Computed values

RbLiZrF6 [P312] by DFT (PBEsol) -> B0 26 GPa
alpha-quartz GeO2 [P3121], -3% uniaxial strain along [0001] by DFT (PBEsol) -> volume 13 Å3/atom [lab value: unstrained GeO2 (P3221): volume = 13.53 Å³/atom (diffraction)]
Ti2Br5Cl [Amm2] by r2SCAN+D3(BJ) -> G_VRH 10.17 GPa, Young's modulus E in the Hill approximation 25.12 GPa, Hill-averaged Poisson ratio 0.235
Nb6Ni7 μ phase by DFT (PBEsol) -> heat of formation -0.2 eV/atom
monoclinic Zn2SnAs3 [Cm, No. 8] by r2SCAN meta-GGA -> volume 24 Å3/atom
monoclinic Ta3WAs4 [Cc, No. 9] by MACE-MPA-0 (machine-learned potential) -> volume 17 Å3/atom
orthorhombic ZnSnP14 [Pnma, No. 62], +3% uniaxial strain parallel to [010] by HSE06 hybrid DFT -> volume 22 Å3/atom
rhombohedral MgLa2SiSe6 [R-3, No. 148] by HSE06 hybrid DFT -> calculated direct band gap 1.253 eV
tetragonal PdPtSi2 [P4mm, No. 99] by HSE06 hybrid DFT -> heat of formation -0.7 eV/atom
D022 Pd3In, -3% uniaxial strain parallel to [100] by PET-OMat-S (machine-learned potential) -> volume 16 Å3/atom
RuAgF6 [R-3], -2.4% uniaxial strain along [0001] by PBEsol0 -> calculated band gap 3.0 eV
orthorhombic TaCr5 [Cmmm, No. 65] by mBEEF -> volume 12 Å3/atom
Mo2SSe3 [P3m1] by GFN1-xTB (tight binding) (remark: doubtful: it relaxed to a cell whose proportions differ from the given one's by over 8%) -> lowest optical phonon frequency at Γ (imaginary shown as negative) 16.83 cm⁻¹
orthorhombic PbSnSe2 [Amm2, No. 38], [010] axis strained by +2%, remaining dimensions unchanged by rev-vdW-DF2 -> calculated direct band gap 0.560 eV
orthorhombic LaMn2Sn2N [Cmmm, No. 65], constrained to the LaMn2Ge2N lattice by DFT (PBEsol) -> highest spin moment of any atom 1.871 μB
monoclinic NiCuSn2 [P21/m, No. 11] by DFT (PBEsol) -> heat of formation -0.1 eV/atom